{"formula": "wurtzstannite copper zinc tin sulphide", "xc": "PBEsol", "V/N [Å^3/atom]": 19, "expt.": "Cu2ZnSnS4 (I-4): volume = 20.02 Å³/atom (293 K, diffraction)"}
{"formula": "HfTiNb2N4", "sg": "P2/m", "case": "[001] axis strained uniaxially by +1%", "xc": "PBEsol", "D(E) averaged from about 0.2 eV below to about 0.2 eV above E_F [states/eV per atom]": 0.392, "strain-induced change in total energy [meV per atom]": 1.139, "uniaxial stress (+ tensile, − compressive) [GPa]": 3.647}